zero-dimensional perovskite PbCs4Br6 by r²SCAN-L -> a 13.764 angstrom, c-axis length 17.340 angstrom [lab value: a = 13.722, c = 17.299 Å (293 K, diffraction)]
Ni3TeO6 [R3] by BLYP -> a 5.210 angstrom, c-axis length 14.149 angstrom [lab value: a = 5.109, c = 13.767 Å (292 K, X-ray diffraction)]
Li2ZnGe [F-43m] by optB86b-vdW -> a 6.120 angstrom [lab value: a = 6.114 Å (cubic, single crystal, 173 K, single-crystal X-ray diffraction)]
SnCu2Tl2S4 [Ibam] by r²SCAN0 -> a 5.372 angstrom, b-axis length 11.392 angstrom, c-axis length 13.562 angstrom [lab value: a = 5.379, b = 11.268, c = 13.413 Å (175 K, diffraction, on the paper's own axes)]
trigonal Cs3Sb2Cl9 [P321] by GGA-PBE -> a 7.856 angstrom, c-axis length 9.495 angstrom [lab value: a = 7.633, c = 9.345 Å (diffraction)]
tetragonal AuCsI3 perovskite by revTPSS -> a 8.295 angstrom, c-axis length 12.212 angstrom [lab value: a = 8.284, c = 12.092 Å (297 K, diffraction)]
Ti2Sm2O5S2 [I4/mmm] by GGA-PBE -> a 3.837 angstrom, c-axis length 23.222 angstrom [lab value: a = 3.819, c = 22.964 Å (diffraction)]
Ba5Ta4O15 [P-3m1] by r²SCAN+D3 -> a 5.783 angstrom, c-axis length 11.798 angstrom [lab value: a = 5.776, c = 11.82 Å (5H)]
cristobalite-type BPO4 [I-4] by SCAN -> a 4.344 angstrom, c-axis length 6.644 angstrom [lab value: a = 4.33 Å (powder, X-ray diffraction)]
OsGe2 [C2/m] by LAK -> a 9.084 angstrom, b-axis length 3.141 angstrom, c-axis length 7.781 angstrom, angle between the a and c axes 119.21 deg
pyrite-type RhSe2 [Pa-3] by OFR2 -> a 6.010 angstrom [lab value: a = 5.964 Å (C2)]
brannerite-type MgV2O6 [C2/m] by r²SCAN -> a 9.327 angstrom, b-axis length 3.439 angstrom, c-axis length 6.784 angstrom, angle between the a and c axes 111.58 deg [lab value: a = 9.296, b = 3.5, c = 6.741 Å (monoclinic brannerite-type, powder XRD, on the paper's own axes)]
FeB-type HfSi by rev-vdW-DF2 -> a 6.876 angstrom, b-axis length 3.776 angstrom, c-axis length 5.231 angstrom [lab value: a = 6.889, b = 3.772, c = 5.223 Å (diffraction, on the paper's own axes)]
A15 GaCr3 [Pm-3n] by BEEF-vdW -> a 4.604 angstrom [lab value: a = 4.652 Å (diffraction)]
VCl3 [R-3] by HSE -> a 6.147 angstrom, c-axis length 20.209 angstrom [lab value: a = 6.045, c = 17.45 Å (X-ray diffraction)]
Ni2LuB2C [I4/mmm] by GGA-PBEsol -> a 3.426 angstrom, c-axis length 10.475 angstrom [lab value: a = 3.462 Å (298 K)]
jalpaite CuAg3S2 by revTPSS -> a 8.101 angstrom, c-axis length 12.615 angstrom [lab value: a = 8.673, c = 11.756 Å (jalpaite)]
half-Heusler CoZrSb [F-43m] by PBE+D3 -> a 6.030 angstrom [lab value: a = 6.068 Å (half-Heusler)]
Magnéli phase V5O9 by r²SCAN+D4 -> a 5.470 angstrom, b-axis length 6.966 angstrom, c-axis length 8.345 angstrom, interaxial angle alpha 69.42 deg, angle between the a and c axes 74.99 deg, lattice angle γ 70.62 deg [lab value: a = 5.467, b = 7.007 Å (X-ray diffraction, on the paper's own axes)]
BaZnF4 [Cmc21] by PBE+D3 -> a 4.222 angstrom, b-axis length 14.727 angstrom, c-axis length 5.890 angstrom [lab value: a = 4.191, b = 14.513, c = 5.835 Å (10 K, synchrotron powder diffraction, on the paper's own axes)]
β-Ge3N4 [P63/m] by revTPSS -> a 8.114 angstrom, c-axis length 3.105 angstrom [lab value: a = 8.032 Å (powder diffraction)]
marcasite-type OsP2 [Pnnm] by rVV10 -> a 5.170 angstrom, b-axis length 5.990 angstrom, c-axis length 2.991 angstrom [lab value: a = 5.084, b = 5.874, c = 2.904 Å (120 K, diffraction, on the paper's own axes)]
monazite SmPO4 by PBE0 -> a 6.352 angstrom, b-axis length 6.905 angstrom, c-axis length 8.044 angstrom, angle between the a and c axes 125.88 deg [lab value: b = 6.89 Å (powder X-ray diffraction, on the paper's own axes)]
Ca2CuO3 [Immm] by revPBE -> a 3.329 angstrom, b-axis length 3.862 angstrom, c-axis length 12.276 angstrom [lab value: a = 3.259, b = 3.779, c = 12.239 Å (diffraction, on the paper's own axes)]